Simulation summary

r2SCAN predicts that Sn4AuNi2 (R-3m, #166) has a lattice parameter along the a axis of 4.2382 Å and a cell parameter along the c axis of 26.6009 Å. As measured, Sn4AuNi2 (R-3m) has a = 4.226 Å (diffraction).
r2SCAN gives NaCl-type AlN with 12.5% Ga and 12.5% Lu substitution on the cation sublattice (stress-free, one quasi-random Al36Ga6Lu6N48 cell) (remark: not checked against measurements) a unit-cell edge length a of 4.179 Å.
r2SCAN gives AlN with dual cation substitution by Ca (16.7%) and Ti (16.7%) in the layered-hexagonal (h-BN-type) phase, layers held planar (clamped to the wurtzite phase's (0001) plane at 0% biaxial strain, one quasi-random Al32Ca8Ti8N48 cell) (remark: not checked against measurements) a unit-cell edge length a of 3.254 Å and a cell parameter c of 4.564 Å.
PBEsol gives rutile-type TiO2 with 2 Y and 1 Mo substituted on the Ti sublattice per 16-formula-unit cell (lowest arrangement found, stress-free, space group P1, the ideal rutile cell's axes a ≤ b) (remark: not checked against measurements; the rutile cell is partly reconstructed; the rutile cell can't hold a distortion that may lower it) a unit-cell edge length a of 4.638 Å, a unit-cell dimension b of 4.663 Å, a unit-cell edge length c of 3.027 Å, a volume per formula unit of 32.73 Å^3 and a largest deviation of α, β or γ from 90° of 1.0 degrees.
LDA gives rutile TiO2 with 2 Ti replaced by La and 1 oxygen vacancy in a supercell of 8 formula units (lowest arrangement found, (110) film clamped to the lattice of SnO2, space group P1, the ideal rutile cell's axes a ≤ b) (remark: not checked against measurements; the rutile cell is probably only metastable; the rutile cell is partly reconstructed; for one orientation of the dopants; the film keeps a shear from its dopants' order) a unit-cell edge length a of 4.751 Å, a unit-cell dimension b of 4.940 Å and a unit-cell edge length c of 3.222 Å.
LDA predicts that AlN with dual cation substitution by In (4.17%) and La (4.17%) in the layered-hexagonal (h-BN-type) phase, layers held planar (stress-free, one quasi-random Al44In2La2N48 cell) (remark: not checked against measurements) has a unit-cell edge length a of 3.333 Å and a cell parameter c of 4.239 Å.
r²SCAN+rVV10 gives rock salt Al0.75Sc0.25N with C on 4.17% of the anion sites and O on 4.17% of the anion sites (stress-free, one quasi-random Al36Sc12C2N44O2 cell) (remark: not checked against measurements) a unit-cell edge length a of 4.180 Å.
r2SCAN gives ZnS (P63mc) (wurtzite structure) a lattice parameter along the a axis of 3.808 Å and a cell parameter along the c axis of 6.251 Å.